Compound & Symmetry & Method & Volume [Å³/atom] & experiment \\
\hline
wurtzite cadmium(II) sulfide & P6$_{3}$mc, hexagonal & r2SCAN meta-GGA & 25.4 & volume = 25.12 Å³/atom (diffraction) \\
beta-trisilicon tetranitride & - & PBE+D3(BJ) & 10.5 & volume = 10.39 Å³/atom (200 K, diffraction) \\
zinc-blende gallium(III) nitride & - & SevenNet-l3i5+D3(BJ) (machine-learned potential) & 11.5 & GaN (P63mc): volume = 11.52 Å³/atom (diffraction) \\
Cl3 I1 Tl2 Zn1 & P2$_{1}$, monoclinic & PET-OMAD-S (machine-learned potential) & 31.0 & - \\